Computed values

With r²SCAN, we obtain for Ir2PdF9 [#150] (temperature: 300 K) a lattice component of thermal conductivity (κl) of 3.9 W/m-K, a kL (no isotope scattering) of 3.9 W/m-K, a lattice contribution to the thermal conductivity with 100 nm grains of 2.8 W/m-K, a thermal diffusivity α (lattice only) of 1.5 mm²/s, a ρc_v of 2.54 MJ/(m³ K) and a Cv-weighted anharmonic phonon linewidth as % of frequency of 4.3.
With r2SCAN+rVV10, we obtain for 2H-SnS2 (temperature: 300 K) a lattice component of thermal conductivity (κl) of 12 W/m-K, a kL (no isotope scattering) of 12 W/m-K, a lattice contribution to the thermal conductivity with 100 nm grains of 6.5 W/m-K, a thermal diffusivity α (lattice only) of 7.1 mm²/s, a ρc_v of 1.63 MJ/(m³ K) and a Cv-weighted anharmonic phonon linewidth as % of frequency of 1.9. As measured, SnS2 (P-3m1) has a thermal conductivity of 3.45 W/(m K) (nanostructure, 16 nm, in the basal plane, 295 K, microfabricated thermoelectric measurement platform).